Simulation summary

Crystal, Symmetry, System, Functional, Remark, Result, experiment
MoAg2Co, Cmcm, -, MACE-MPA-0 (machine-learned potential), -, frequency of the lowest Γ-point optical mode (negative values denote imaginary frequencies) -57.66 1/cm, -
ordered Ba0.5Ca0.5AgAs, No. 164, -1.5% uniaxial strain along [11-20], evGW0@r2SCAN, doubtful, computed Eg^dir 0.298 eV, -
HgBaKSb, No. 215, -, r2SCAN meta-GGA, -, computed Eg^dir 1.302 eV, -
chalcopyrite CdGeP2, -, +2.4% biaxial strain in the (110) plane, r2SCAN meta-GGA, -, computed VBM–CBM gap 1.04 eV, unstrained CdGeP2 (I-42d): band gap 1.8 eV (0 K)
Nb2TiTa5, Imm2, -, MACE-MPA-0 (machine-learned potential), -, E_f 0.02 eV/atom, -
body-centered tetragonal In, -, -, optB88-vdW, -, atomic volume 28.3 Å^3/atom, volume 26.14 Å³/atom (diffraction)
HgPb3S4, No. 1, -, PET-OMAD-S (machine-learned potential), -, frequency of the lowest Γ-point optical mode (negative values denote imaginary frequencies) 27.83 1/cm, -
In5AlAs2P4, P1, +0.5% biaxial strain in the (010) plane, PET-OMAD-S+D3(BJ) (machine-learned potential), -, atomic volume 24.8 Å^3/atom, -
C18H8N4S2, No. 12, at 1 GPa, HISS, -, computed Eg^dir 2.074 eV, -
ordered Zr2Co2Al0.5Ga0.5, No. 12, -, r2SCAN-L, doubtful: it includes the strain energy of another functional's geometry, E_f -0.44 eV/atom, -
NiFe7, No. 47, +1% biaxial strain in the (100) plane, PET-OMat-S (machine-learned potential), -, strain energy Es 1.178 meV atom⁻¹; average in-plane stress (tensile positive) 1.667 GPa, -
Al5CoNb, No. 123, -, r2SCAN meta-GGA, -, atomic volume 15.1 Å^3/atom, -
Pb3P4, No. 215, -, DFT (PBEsol), -, VRH Poisson's ratio 0.186; aggregate compressional wave velocity VP 2.542 km/s; transverse wave speed cT in a polycrystalline solid 1.578 km/s; ΘD (elastic) 175.5 K, -
C11H7N, P21, "+2.25% biaxial strain in the (001) plane, other dimensions held", r2SCAN+D3(BJ), -, directionally averaged hole effective mass (harmonic mean) 3.032 m0, -
SiS2, No. 12, -, HSE06 hybrid DFT, -, computed VBM–CBM gap 1.73 eV, -
VCa2O4, No. 122, spins alternating (001) planes, r2SCAN meta-GGA, -, largest local spin magnetic moment μ_spin 0.894 μ_B; median optical transition energy 7.710 eV; energy relative to the ferromagnetically initialized configuration -5.33 meV per V atom, -
Cu2SrSe4, No. 88, +2.4% biaxial strain in the (001) plane, r2SCAN meta-GGA, -, strain energy Es 4.473 meV atom⁻¹; average in-plane stress (tensile positive) 0.989 GPa, -
CrMo2NbN2, No. 99, "+3% biaxial strain in the (001) plane, other dimensions held", HSE06 hybrid DFT, doubtful, net magnetic moment μ 0.41 μ_B/atom, -
Cu2HgGeSeS2Te, Cm, -, DFT (PBEsol), without LO-TO splitting, top zone-centre optical mode 318 1/cm, -
ReVMo2S8, No. 44, "+2.4% biaxial strain in the (010) plane, other dimensions held", optB88-vdW, doubtful: the gap is so narrow that the bands may be inverted, directionally averaged hole effective mass (harmonic mean) 0.781 m0, -
AlInTeSe2, No. 8, on the lattice of InAlTeS2, HSE12s, doubtful, electron effective mass m* 0.17 m0, -
Nb3WCo2Si4, C2, -, HSE06 hybrid DFT, -, E_f -0.55 eV/atom, -
Al2Ga2AgCu3Te8, No. 5, +0.8% biaxial strain in the (001) plane, HSE06 hybrid DFT, -, atomic volume 28.8 Å^3/atom, -
ceria (CeO2), Fm-3m, -, r2SCAN meta-GGA, -, VRH Poisson's ratio 0.320; aggregate compressional wave velocity VP 6.451 km/s; transverse wave speed cT in a polycrystalline solid 3.316 km/s; ΘD (elastic) 465.5 K, "Poisson's ratio 0.311 (cubic), longitudinal speed of sound 6.357 km/s (cubic fluorite, ceramic, ultrasonic time of flight in Paris-Edinburgh press), transverse speed of sound 3.39 km/s (cubic fluorite, ceramic, ultrasonic time of flight in Paris-Edinburgh press), Debye temperature 455 K (polycrystal, calorimetric, T^3 term of the heat capacity below 10 K)"